Calculated properties

1. Sr(NO2)2 [P-1]: HSE06 magnetization M 0.0 μB/atom
2. UN₂ (uranium dinitride) [Fm3̄m, cubic]: r2SCAN shear modulus of elasticity 102 GPa, tensile modulus 272 GPa
3. Sr₃Mn₃W₂O₁₂ [C2, monoclinic]: r2SCAN magnetization M 0.0 μB/atom
4. ZnAl₂SiSb₄ [I4̄2m, tetragonal]: HSE06+D3 heat of formation -0.1 eV atom⁻¹
5. NaLi3Cl4 [Pm-3m]: PBE0 calculated minimum direct band gap 7.98 eV, ρ 2.10 g cm⁻³, energy above the convex hull of competing phases 47 meV per atom
6. ScCoSi [P6̄2m, hexagonal], no spin: r2SCAN heat of formation -0.6 eV atom⁻¹
7. LiSc₂CoC₄ [Immm, orthorhombic]: r2SCAN cell volume per atom 11 Å^3/atom
8. CsCaBr3 [Cmcm]: r2SCAN+rVV10 magnetization M 0.0 μB/atom
9. K₂CaBeF₆ [Fm3̄m, cubic]: r2SCAN0 magnetization M 0.0 μB/atom
10. TiCo₃B₂ [R3̄m, rhombohedral]: PBE ρ 7.10 g cm⁻³, energy above the convex hull of competing phases 9 meV per atom, cohesive energy of the solid 6.01 eV atom⁻¹, total DOS at the Fermi energy 0.58 per eV per atom
11. RhPb [P6/mmm]: r2SCAN heat of formation -0.1 eV atom⁻¹ [measured: formation enthalpy = -33 kJ/mol (high-temperature direct synthesis calorimetry)]
12. CrB3P5 [P3m1], compare: mixture: RPBE bandgap computed using the RPBE functional 0.53 eV